DFT results

Crystal & Symmetry & Theory & Atomic volume [Å^3/atom] & experimental value \\
\hline
monoclinic LiLuO$_8$W$_2$ & P2/c & r²SCANh & 11.8 & - \\
tetragonal CsInO$_2$ & I-42d & DFT-PBE & 21.9 & - \\
tetragonal Hg$_3$Te$_4$Zn & I-42m & r²SCAN+rVV10 & 32.9 & - \\
monoclinic AuNaTe$_4$ & P2/c & r²SCAN+rVV10 & 32.0 & - \\
tetragonal CuF$_6$NiTl$_2$ & P4/mbm & r²SCAN+rVV10 & 13.6 & - \\
tetragonal Nb$_2$Ni$_7$Si$_5$ & I4/mmm & DFT (r2SCAN) & 12.1 & - \\
rhombohedral Al$_6$La$_2$Mg$_2$Pd$_9$ & R-3m & DFT-PBE & 17.6 & - \\
rhombohedral BBe$_2$CsF$_2$O$_3$ & R32 & hybrid DFT (HSE06) & 13.8 & volume 13.58 Å³/atom (293 K, diffraction) \\
triclinic AsF$_6$H & P-1 & r²SCAN+D4 & 11.9 & - \\
tetragonal Co$_3$FeH & I4mm & DFT (r2SCAN) & 9.2 & - \\
rhombohedral Ni$_{12}$Si$_6$Sr & R-3m & DFT-PBE & 13.2 & - \\
NaCl-type CdSe & - & r²SCAN+rVV10 & 22.6 & CdSe (P63mc): volume 28.05 Å³/atom (diffraction) \\
cubic LiN$_2$Ta & Fd-3m & DFT (r2SCAN) & 10.4 & - \\
cubic Na$_3$Se$_4$Ta & I-43m & DFT-PBE & 26.7 & - \\
cubic CuLiMgSi & F-43m & DFT-PBE & 14.0 & - \\
orthorhombic Ni$_3$Sb$_3$V$_2$ & Imm2 & r²SCAN+rVV10 & 17.9 & - \\
BaIn2Sb2 & P63/mmc & DFT (r2SCAN) & 36.0 & - \\
cubic GdPd & Pm-3m & DFT (r2SCAN) & 21.9 & GdPd (Cmcm): volume 22.41 Å³/atom (diffraction) \\
monoclinic Br$_2$NbSe$_2$ & C2/m & vdW-DF-cx & 25.2 & volume 25.58 Å³/atom (293 K, diffraction) \\
orthorhombic AuBa & Pnma & DFT-PBE & 34.2 & volume 32.83 Å³/atom (diffraction) \\
orthorhombic AsCd$_3$I$_3$ & Amm2 & DFT (r2SCAN) & 38.1 & - \\
monoclinic B$_2$Bi$_3$Cs$_5$S$_{10}$ & P2/m & r²SCAN+rVV10 & 29.1 & - \\
defect stannite In$_2$Se$_4$Zn & - & r²SCAN+rVV10 & 26.9 & In2Se4Zn (I-4): volume 26.60 Å³/atom (diffraction) \\
tetragonal LiMgPt$_2$ & I4/mmm & DFT (r2SCAN) & 14.5 & - \\
D022 Al$_3$V & - & DFT-PBE & 14.8 & - \\
cubic CaF$_6$Rb$_2$V & Fm-3m & r²SCAN+U & 16.0 & - \\
orthorhombic AuClO & Pmmn & optB86b-vdW & 19.5 & AuClO (R-3): volume 18.98 Å³/atom (diffraction) \\
orthorhombic B$_2$CrMn & Amm2 & DFT (r2SCAN) & 8.4 & - \\
monoclinic IrNa$_2$O$_4$ & C2/c & DFT (r2SCAN) & 12.7 & - \\
K2AuBr4 & P2/m & r²SCAN+rVV10 & 33.2 & - \\
tetragonal BaF$_8$Xe & P422 & hybrid DFT (HSE06) & 15.0 & - \\
K2TaWO6 & I4/mmm & DFT (r2SCAN) & 12.4 & - \\